DFT results

PbCd3TeSSe2 (#8), constrained to the PbZn3TeSSe2 lattice; DFT-PBEsol; min. optical phonon freq. at Γ (imag. as negative) 10.63 cm⁻¹; long-wavelength refractive index n∞ averaged over polarisation directions 3.257
BaSr2V2O8 (barium strontium vanadium oxide) (#160); DFT-PBEsol; hole eff. mass (directional harmonic avg.) 2.263 m_0; max. Γ phonon freq. (computed cell) 900.5 cm⁻¹
intermetallic IrRhZnAl (#216); AM05; DOS near EF (about ±0.2 eV) 0.253 states/eV per atom; mean Fermi velocity ⟨vF⟩ 9.016 10⁵ m/s
Cs3TeF (#221); DFT-r2SCAN; calculated density 4.526 g/cm3; ⟨dNN⟩ 3.167 angstrom; unit cell dimension a 5.849 angstrom; mean distance between the cesium site and the 2 closest atoms 2.924 angstrom
Rb2HgO2 (I4/mmm), -3% biaxial strain in the (110) plane; DFT-PBEsol (remark: without LO-TO splitting); highest Γ-point phonon frequency 639 cm⁻¹
CsAuPbTe2 (cesium gold lead telluride) (#67); DFT-HSE06; cell volume per atom 42 Å³ per atom
intermetallic Mg2PtSn (#194); SevenNet-0 (machine-learned potential); heat of formation -0.6 eV/atom
rock-salt InN (Fm-3m), +3% uniaxial strain along [110], other dimensions held; DFT-PBEsol; min. optical phonon freq. at Γ (imag. as negative) 218.0 cm⁻¹
CaZrSe2 (calcium zirconium selenide) (#194); MS1 (remark: doubtful: the gap is so narrow that the bands may be inverted); me* 0.62 m_0
Cu2ZnPbSe4 (I-4), at 4 GPa; DFT-PBEsol (remark: without LO-TO splitting); highest Γ-point phonon frequency 235 cm⁻¹
BaSnF6 (Fm-3m), -0.8% biaxial strain in the (001) plane; DFT-r2SCAN; cell volume per atom 23 Å³ per atom
intermetallic MgPt5 (#65), uniaxial strain ε = -0.75% along [100]; DFT-PBEsol; min. optical phonon freq. at Γ (imag. as negative) 97.42 cm⁻¹
ordered In0.25Ga0.75Sb (#38); PET-OMAD-S+D3(BJ) (machine-learned potential); cell volume per atom 29 Å³ per atom
2H-WSe2; r²SCAN+rVV10; calculated Eg^dir 1.712 eV [experimental value: smallest direct gap 1.62 eV (spectroscopic ellipsometry)]
Al3AsSb2 (#119), (001) in-plane biaxial strain of -3.6%; PET-OMAD-S+D3(BJ) (machine-learned potential); strain energy 18.15 meV atom⁻¹; average in-plane stress (tensile positive) -3.177 GPa
TiSi (titanium silicide) (#123), constrained to the TiAl lattice; HSE12+SOC; DOS near EF (about ±0.2 eV) 0.379 states/eV per atom